Computed values

hexagonal Hg2Sm [P6/mmm] by r2SCAN -> cell volume per atom 24.6 Å³ per atom
rhombohedral Sn2Rb2O3 [R-3m], temperature: 300 by self-consistent phonons (a learned potential corrected by r²SCAN, on DFT's structure as the potential relaxed it when warm) -> SCPH lowest static phonon frequency of the superlattice at room temperature with an interatomic potential corrected to the r2SCAN level 36 cm⁻¹, static frequency of the softest cell-doubling mode at room temperature (SCPH, r2SCAN-corrected potential) 42 cm⁻¹, static frequency of the lowest Γ-point optical phonon at room temperature from SCPH with an r2SCAN-corrected potential 64 cm⁻¹, static frequency of the softest zone-centre optic mode, when that mode is polar, from SCPH at room temperature using an r²SCAN-corrected interatomic potential 64 cm⁻¹, degree of anharmonicity at room temperature (SCPH, machine-learned potential corrected to r2SCAN) 0.28, SCPH volume V at room temperature with an interatomic potential corrected to the r2SCAN level 23.91 Å³ per atom [experimental value: volume = 23.07 Å³/atom (diffraction)]